Simulation summary

crystal & symmetry & system & method & remark & result & experimental value \\
\hline
MgScHf & I4mm & - & DFT-PBEsol & - & ρ0λ averaged over transport directions 21.68 10⁻¹⁶ Ω m²; resistivity–mean free path product in the basal plane 18.39 10⁻¹⁶ Ω m²; ρλ figure of merit for c-axis transport 33.70 10⁻¹⁶ Ω m²; Poisson's ratio νH in the Hill approximation 0.241; longitudinal wave velocity of the polycrystalline aggregate 4.367 km/s; S-wave velocity of the polycrystalline material 2.552 km/s & - \\
AuPdSc & I4mm, #107 & - & DFT (r2SCAN) & - & electronic DOS in a window of about ±0.4 eV centered on the Fermi energy 0.489 states/eV per atom; highest phonon frequency at q = 0 for the cell used in the calculation 238.6 cm^-1 & - \\
Er2AsO2 & I4/mmm, #139 & - & mBEEF & - & electronic DOS in a window of about ±0.2 eV centered on the Fermi energy 2.007 states/eV per atom; spin polarization near the Fermi level -93.21 %; max. atomic spin moment ms 2.621 μB & - \\
silicon phosphide & R-3m, #166 & - & HSE06+D3(BJ) & - & theoretical bandgap energy 1.06 eV & SiP (Cmc21): band gap = 1.71 eV \\
AgAuCl6 & P312, #149 & +3.38% shear deformation between [0001] and [1-100] & DFT (LDA) & without LO-TO splitting & highest-frequency Γ mode without LO–TO splitting 292 cm^-1 & - \\
Sr2AgBr5 & C2/c, #15 & - & DFT (r2SCAN) & doubtful & direction-averaged hole mass mh (harmonic mean) 0.951 m_e & - \\
CdMgSe2 & R3m, #160 & - & HISS+SOC & - & atomic volume 27.3 Å³ per atom & - \\
ZnLa2Si & Amm2, #38 & - & PET-OMAD-S (machine-learned potential) & without LO-TO splitting & highest-frequency Γ mode without LO–TO splitting 234 cm^-1 & - \\
TaScN2O & Pmc21, #26 & constrained to the YTaN2O lattice & DFT (r2SCAN) & - & wavenumber of the lowest-lying optical phonon at the Brillouin zone centre (negative if imaginary) 69.70 cm^-1; average high-frequency dielectric constant 7.879; directionally averaged long-wavelength refractive index 2.807 & - \\
Al2InBN4 & P-42m, #111 & - & PET-OMAD-S (machine-learned potential) & - & atomic volume 10.2 Å³ per atom & - \\
SnZn3Te4 & I-42m, #121 & - & DFT (LDA) & - & theoretical smallest direct gap 1.109 eV & - \\
FeAuI4 & I-4, #82 & - & AM05 & not the ground state & bulk modulus B 10 GPa & - \\
InCa2KBr6 & R3, #146 & - & hybrid DFT (HSE06) & - & E_f -1.90 eV per atom & - \\
GeSi8C & R3m & at 8 GPa & DFT-PBEsol & - & electronic DOS in a window of about ±0.2 eV centered on the Fermi energy 0.098 states/eV per atom & - \\
ZnMgSSe & P63mc, #186 & - & DD-r²SCANH & - & theoretical smallest direct gap 3.679 eV & - \\
CdZn4Se2Te3 & R3m & -1% uniaxial strain along [1-100] & DFT-PBEsol & without LO-TO splitting & highest-frequency Γ mode without LO–TO splitting 224 cm^-1 & - \\
Hg3CdMgS5 & R3m, #160 & - & hybrid DFT (HSE06) & - & a 4.153 Å; cell length c 50.61 Å; ρ 5.924 g/cm³; mean nearest-neighbour distance 2.526 Å & - \\
Sn2CdO5 & Cmcm, #63 & constrained to the ZnSn2O5 lattice & hybrid DFT (HSE06) & - & mean nearest-neighbour distance 2.003 Å; mean distance between the cadmium site and the 6 closest atoms 2.233 Å & - \\
Ba9Te2Se & C2/m, #12 & - & DFT (r2SCAN) & - & atomic volume 57.6 Å³ per atom & - \\
L10 CoPt & P4/mmm & - & r²SCAN+SOC & - & electronic DOS in a window of about ±0.2 eV centered on the Fermi energy 0.790 states/eV per atom; max. atomic spin moment ms 2.136 μB; maximum absolute site-resolved orbital moment m_orb 0.103 μB & ordered moment = 1.7 μB (for Co, on a powder) \\
NbTaSn2O7 & Cm, #8 & +3% uniaxial strain parallel to [001] & DFT (r2SCAN) & - & atomic volume 14.3 Å³ per atom & - \\
RuSn2 & I4/mcm & +2% biaxial strain in the (110) plane & PET-OMAD-S (machine-learned potential) & - & wavenumber of the lowest-lying optical phonon at the Brillouin zone centre (negative if imaginary) 71.34 cm^-1 & - \\
gupeiite (triiron silicide) & - & -1.6% uniaxial strain parallel to [001] & MVS & - & net magnetic moment μ 1.79 μB/atom & unstrained Fe3Si (D0_3, Fm-3m): saturation moment per atom = 1.15 μB (polycrystal, 300 K, MPMS magnetometry) \\
SnSc2C & R-3m, #166 & - & MS-PBEl & - & electronic DOS in a window of about ±0.2 eV centered on the Fermi energy 0.331 states/eV per atom; mean Fermi velocity ⟨vF⟩ 5.693 10⁵ m/s & - \\